Simulation summary

We ran HSE06+D3(BJ) on Cd substituting for Ga (site 3 of 4) in Ga2TeSe (P-1) (1 in 16) and found that its theoretical maximum gap around the Fermi energy is 0.702 eV and its theoretical gap between the highest occupied and lowest unoccupied levels is 0.000 eV. Experiment gives GaTe0.5Se0.5 (alloy, monoclinic, C2/m) a band gap of 1.8 eV (nanostructure, photoluminescence).

When the Au_{Mg} defect (site 1 of 3) in Mg₂ZnO₃ (Cmmm) (substitution level 1/16) is calculated with optB86b-vdW (remark: doubtful), the theoretical maximum gap around the Fermi energy is 0.760 eV.

We ran HSE on the Cᵢ× defect in Ba₃Rh₂BiO₉ (P3̄m1) (30-atom host supercell) (remark: doubtful) and found that its theoretical maximum gap around the Fermi energy is 1.028 eV, its total magnetization of the cell is 0.500 μ_B and its maximum site-projected spin moment is 0.164 μ_B.

We ran r²SCAN50 on WMo3Se5Te3 (Pm) and found that its theoretical maximum gap around the Fermi energy is 3.248 eV and its theoretical gap between the highest occupied and lowest unoccupied levels is 3.248 eV.

We ran r²SCANh on the Pb_{Si} defect in RbAu₃Si (R3) (substitution level 1/7) (remark: doubtful) and found that its theoretical maximum gap around the Fermi energy is 0.405 eV and its theoretical gap between the highest occupied and lowest unoccupied levels is 0.405 eV.

We ran HSE on the I_{S} defect (site 2 of 3) in orthorhombic Cu₃AsS₄ (substitution level 1/16) and found that its theoretical maximum gap around the Fermi energy is 1.067 eV and its theoretical gap between the highest occupied and lowest unoccupied levels is 0.000 eV. Experimentally, undoped Cu3AsS4 (Pmn21) has a band gap of 1.24 eV.

When the Mo_{Ag} defect in AgBC₄N₄ (P4̄3m) (substitution level 1/4) is calculated with HSE, the theoretical maximum gap around the Fermi energy is 2.171 eV, the total magnetization of the cell is 1 μ_B and the maximum site-projected spin moment is 0.370 μ_B.

When Cr substituting for Ti in rutile TiO2 (P42/mnm) (1 in 8) is calculated with HSE, the theoretical maximum gap around the Fermi energy is 1.960 eV, the theoretical gap between the highest occupied and lowest unoccupied levels is 1.960 eV, the total magnetization of the cell is 2 μ_B and the maximum site-projected spin moment is 1.714 μ_B. Measurements on undoped TiO2 (rutile, P42/mnm) find a band gap of 3.0 eV (bulk).